In3Ga2AsSb4 [#160] (ε_[0001] = -1.5%, uniaxial) was studied in HISS+SOC, where its cell volume per atom equals 30.3 Å³/atom.
RbPtO6Cl [#149] (ε_[0001] = -1%, uniaxial) was studied in SevenNet-0 (machine-learned potential), where its cell volume per atom equals 15.3 Å³/atom.
As measured, Ir3Si2 (hexagonal, P63/mmc) has a density of 15.22 g/cm³. Within DFT (r2SCAN), Ir3Si2 [#164] is found to have an a-axis lattice constant of 3.982 angstrom, a lattice parameter c of 5.134 angstrom, a calculated density of 14.90 g cm⁻³ and a mean nearest-neighbour (NN) spacing of 2.412 angstrom.
B2 AuMg [Pm-3m] (+2.25% biaxial strain in the (001) plane, other dimensions held) was studied in DFT (r2SCAN), where its calculated energy gap equals 0.00 eV.
MnFeB2 [#38] (under biaxial strain of +4.5% in the (001) plane) was studied in DFT (PBEsol), where its DOS near EF (about ±0.2 eV) equals 0.542 states/eV per atom, its average electron speed at the Fermi level equals 2.847 10⁵ m/s, its spin polarization near the Fermi level equals -44.43 %, its maximum local spin moment equals 1.676 μB, its total energy per atom referenced to zero strain equals 51.63 meV atom⁻¹ and its average in-plane normal stress (+ tensile, − compressive) equals 21.98 GPa.
ZrNbRuN3 [#182] was studied in hybrid DFT (HSE06), where its enthalpy of formation equals -0.70 eV atom⁻¹.
Within PBE0, Ge2SiN4 [Imma] (-2.25% biaxial strain in the (001) plane) is found to have a calculated minimum direct band gap of 4.534 eV.
Within BLYP, CsCo2P2 [#139] is found to have a cell volume per atom of 21.4 Å³/atom.
Ag3TaSe4 [#215] was studied in PET-MAD-S 1.6+D3(BJ) (machine-learned potential), where its cell volume per atom equals 29.3 Å³/atom.
InGa4P2As3 [#160] (under biaxial strain of +2.4% in the (0001) plane) was studied in GFN1-xTB (tight binding), where its frequency of the lowest Γ-point optical mode (negative values denote imaginary frequencies) equals 33.68 cm^-1.
Within DFT-LDA, Sr5MgO6 [#12] (under biaxial strain of +3% in the (100) plane) is found to have a total energy per atom referenced to zero strain of 17.16 meV atom⁻¹ and an average in-plane normal stress (+ tensile, − compressive) of 5.784 GPa.
RbFeS2 [#15] (using the RbFeSe2 cell parameters) was studied in r²SCAN0, where its maximum local spin moment equals 3.865 μB.
Nb2FeMn [Fm-3m] was studied in HSEsol, where its DOS near EF (about ±0.2 eV) equals 0.644 states/eV per atom, its spin polarization near the Fermi level equals -5.58 % and its maximum local spin moment equals 3.480 μB.
Within DFT (PBEsol), Zn2CdC3N6 [#12] is found to have a B0 of 113 GPa.
Within DFT (PBEsol), CsSnGaCl6 [#149] is found to have a frequency of the lowest Γ-point optical mode (negative values denote imaginary frequencies) of -39.04 cm^-1, a mean electronic dielectric constant ε∞ of 3.062, a n_avg (long-wavelength limit, mean over directions) of 1.750 and a signed birefringence (nε − nω) of -0.205.
K2GeCl6 [I4/m] was studied in WC (remark: doubtful), where its hole effective mass (harmonic mean over directions) equals 1.546 m0.
Mo2PtRh [#25] was studied in DFT (PBEsol), where its room-temperature resistivity equals 10.5 uOhm cm.
Within DFT (r2SCAN), K4HgSb2 [R-3m] (remark: without LO-TO splitting) is found to have a top zone-centre optical mode of 189 cm^-1.
Within DFT (r2SCAN), Sr2CdSb2 [#36] (ε_[001] = -1%, uniaxial) (remark: without LO-TO splitting) is found to have a top zone-centre optical mode of 155 cm^-1.
Li2TlGaTe4 [I-4] was studied in DFT (PBEsol), where its cell volume per atom equals 31.3 Å³/atom.
Within DFT (r2SCAN), Y2Ir2Zn [#71] is found to have an enthalpy of formation of -0.85 eV atom⁻¹.
MgLaCu2 [#225] (under biaxial strain of +3.6% in the (111) plane) was studied in r²SCAN-L, where its DOS near EF (about ±0.2 eV) equals 0.734 states/eV per atom, its average electron speed at the Fermi level equals 4.013 10⁵ m/s and its average in-plane normal stress (+ tensile, − compressive) equals 2.553 GPa.
Measurements on unstrained CuWO4 (P-1) find an ordered moment of 0.67 μB (for Cu). Within vdW-DF-cx, monoclinic wolframite-type copper(II) tungstate [#13] (under biaxial strain of +3% in the (010) plane) (remark: not the ground state; doubtful: the run may have ended in a false, metastable or unconverged electronic or spin state) is found to have a DOS near EF (about ±0.4 eV) of 0.406 states/eV per atom and a maximum local spin moment of 0.000 μB.
MgZn2Hg3S5Se [#8] was studied in DFT-LDA (remark: doubtful: it includes the strain energy of another functional's geometry), where its enthalpy of formation equals -0.62 eV atom⁻¹.